First-principles data

Compound	Space group	System	Functional	Formation energy [eV per atom]	lab value
pyrite-type NiAs2	Pa-3	-	r²SCAN	-0.26	-
sodium niobium selenide NaNb₆Se₈	P3̄, #147	-	r²SCAN	-1.04	-
silver gallium oxide AgGaO₂	Pna2₁, #33	-	r²SCAN+rVV10	-1.36	-
antifluorite Mg2Ge	Fm-3m	-	r²SCAN	-0.35	formation enthalpy -115 kJ/mol
elpasolite-type Cs₂AgInF₆	-	-	r²SCAN+rVV10	-2.68	-
niobium sulfide Nb₂₁S₈	I4/m, #87	-	r²SCAN	-0.67	-
La3Al2Ge2	Immm	no spin	r²SCAN	-0.79	-
Ca2Al2O5	Ima2	-	r²SCAN	-3.31	Ca2Al2O5 (phase not stated): formation enthalpy -704 kcal/mol, or -3.39 eV/atom (298 K)
Mn₂FeTi₃(PO₄)₆	R3, #146	-	HSE06	-2.53	-
lithium calcium nitride LiCaN	Pnma, #62	-	r²SCAN	-0.78	formation enthalpy -217 kJ/mol (powder, high-temperature oxide melt drop solution calorimetry)
Cu₂GaBSe₄	I4̄, #82	-	r²SCAN	-0.37	-
Na₂ZrTeO₆	R3̄, #148	-	r²SCAN	-2.24	-
ordered TiIn₀.₈Ga₀.₂	P4/mmm, #123	-	r²SCAN	-0.31	-
Ba2InTaO6	Fm-3m	-	r²SCAN+rVV10	-3.05	-
rubidium indium sulfide RbIn₅S₈	C2/m, #12	-	HSE06	-0.79	-
CaSeO₄	I4₁/a, #88	-	r²SCAN	-1.81	CaSeO4 (phase not stated): formation enthalpy -1120 kJ/mol